DFT results

With DFT-HSE06, we obtain for PtTaNbTe6 (Cm, #8) a density of states within about 0.4 eV of the Fermi level of 0.206 states/eV per atom.
Calculations on orthorhombic perovskite CaZrO3 with DFT-r2SCAN yield a calculated widest gap near the Fermi level of 4.581 eV and a calculated gap between filled and empty levels of 4.581 eV.
Calculations on NbVC (C2/m) with r²SCAN+D3(BJ)-ATM yield a density of states within about 0.2 eV of the Fermi level of 0.463 states/eV per atom.
With DFT-PBEsol, we obtain for BaRh2Sb (R-3m, #166) (remark: without LO-TO splitting) a highest zone-center phonon frequency of 217 cm⁻¹.
Calculations on Rb2HgO2(110) surface (I4/mmm, #139) (5.8 Å film) with MACE-MPA-0 (machine-learned potential) yield a surface energy of 0.18 J/m².
Calculations on the neutral Te vacancy (site 4 of 6) in Cd4HgZnTe6 (Cm, #8) (36-atom cell, from the pure elements) with PET-OMAD-S (machine-learned potential) yield a formation energy of 1.84 eV.
With DFT-r2SCAN, we obtain for O substituting for N (site 1 of 4) in In3Ga2AlN6 (R3, #146) (16.7% O) a lattice constant a of 5.755 Å, a lattice constant c of 16.82 Å, a mean distance from the doped site to its 4 nearest neighbours of 2.107 Å and a change in volume per atom of 0.974 %.
With DFT-r2SCAN, we obtain for W substituting for Hf in HfZrNbN3 (P-6m2, #187) (1 in 8) (remark: doubtful) a substitution energy of 3.40 eV.
Calculations on C substituting for Ge (next to 4 Ge) in Ge3Si7 (I-4m2) (1 in 9) with DFT-HSE06 yield a calculated widest gap near the Fermi level of 1.065 eV and a calculated gap between filled and empty levels of 1.065 eV. When Si0.70Ge0.30 (alloy, amorphous) is measured, the optical gap is 1.5 eV (film, hydrogenated (a-Si1-xGex:H)).
With DFT-PBEsol, we obtain for Mg2Cd2S3Te(11-20) surface (P3m1, #156) (10.5 Å film) a surface energy of 0.35 J/m².
With DD-PBE0, we obtain for Ge substituting for Al in H6AlO4I (C2/c, #15) (1 in 4) a calculated widest gap near the Fermi level of 3.787 eV, a calculated gap between filled and empty levels of 3.787 eV, a net spin moment of the cell of 1 μB and a largest spin moment on one atom of 0.273 μB.
With N12, we obtain for the neutral Ru vacancy (next to 6 Al and 2 Ti) in TiRu6Al5 (I4/mmm, #139) (24-atom cell) (remark: doubtful) a density of states within about 0.4 eV of the Fermi level of 0.669 states/eV per atom.
With MACE-MPA-0 (machine-learned potential), we obtain for ErIr2Si2 (I4/mmm, #139) a volume of 16.5 Å³ per atom.
Calculations on the (001) surface of Pd8Cu3 (C2/m) (9.4 Å film) with DFT-PBEsol yield a surface energy of 2.07 J/m².
Calculations on Hg substituting for Al (next to 9 Al and 3 Pt) in PtCu3Al3 (R3m) (1 in 12) with r²SCAN+SOC (remark: doubtful: it includes the strain energy of another functional's geometry) yield a substitution energy of 1.45 eV.
Calculations on a neutral interstitial O atom in In3Ga5Se4S4 (P1, #1) (32-atom cell, from the pure elements) with optB88-vdW (remark: doubtful: it includes the strain energy of another functional's geometry) yield a formation energy of -1.75 eV.
With DFT-r2SCAN, we obtain for MgZn2-type BaMg2(10-10) surface (11.3 Å film) a density of states within about 0.2 eV of the Fermi level of 0.910 states/eV per atom.
With WC, we obtain for CoPdAu2Sn4(010) surface (C2/m, #12) (8.3 Å film) (remark: doubtful: it includes the strain energy of another functional's geometry) a surface energy of 1.17 J/m².
Calculations on Ca2AlGeAs(010) surface (P21/m, #11) (8.5 Å film) with HSEsol yield a calculated smallest direct gap of 0.926 eV.
With DFT-HSE06, we obtain for Ga6AlP3As4 (Imm2, #44) a calculated widest gap near the Fermi level of 2.011 eV and a calculated gap between filled and empty levels of 2.011 eV.
Calculations on Ag2Al(100) surface (C2/c, #15) (7.1 Å film) with DFT-r2SCAN yield a density of states within about 0.2 eV of the Fermi level of 0.254 states/eV per atom.
With BLYP+D3(BJ), we obtain for Cu substituting for Ag in K2AuAgO4 (Pm, #6) (1 in 4) (remark: doubtful: it includes the strain energy of another functional's geometry) a substitution energy of -1.02 eV.
With DFT-r2SCAN, we obtain for HfTiMoC2N (Imm2, #44) a density of states within about 0.4 eV of the Fermi level of 0.353 states/eV per atom and an energy of mixing from Hf2MoC2N and Ti2MoC2N in the Imm2 structure of 2.612 meV/atom.
Calculations on As substituting for S (3-fold site) in HfSnS2Se2 (C2, #5) (1 in 8) with N12 (remark: doubtful: it includes the strain energy of another functional's geometry) yield a substitution energy of 1.26 eV.
With DFT-PBEsol, we obtain for the neutral O vacancy (site 1 of 4) in MgZn6O7 (Imm2, #44) (28-atom cell, from the pure elements) a formation energy of 4.73 eV.
With SCAN0, we obtain for NiPO4 (I41md) a largest spin moment on one atom of 1.166 μB.
Calculations on a neutral P-on-As antisite in CaMg2PAs (P3m1) (45-atom cell) with DFT-HSE06 yield a calculated widest gap near the Fermi level of 2.037 eV and a calculated gap between filled and empty levels of 2.037 eV.
With DFT-r2SCAN, we obtain for ZnTe(100) surface (Pmmn, #59) (8.6 Å film) an electron affinity of 3.41 eV. Measurements on ZnTe (cubic, F-43m) find an electron affinity of 3.5 eV.
With DFT-r2SCAN, we obtain for Ti2TaZn(110) surface (P4/mmm, #123) (4.5 Å film) a density of states within about 0.2 eV of the Fermi level of 1.218 states/eV per atom.
With DFT-r2SCAN, we obtain for a neutral Al vacancy (site 3 of 4) in Ga2Al4N5P (P3m1) (36-atom cell) a mean outward shift of the defect site's first shell of neighbours of 0.394 Å and a largest shift of a host atom of 0.566 Å.
With DFT-HSE06, we obtain for MnP-type NiSi(001) surface (Pnma, #62) (5.5 Å film) a calculated band gap of 0.00 eV. As measured, bulk NiSi (Pnma) has a band gap of 0 eV (a metal, no gap).
Calculations on La2Ir3CuAl4 (C222) with rev-vdW-DF2 yield a density of states within about 0.4 eV of the Fermi level of 0.674 states/eV per atom.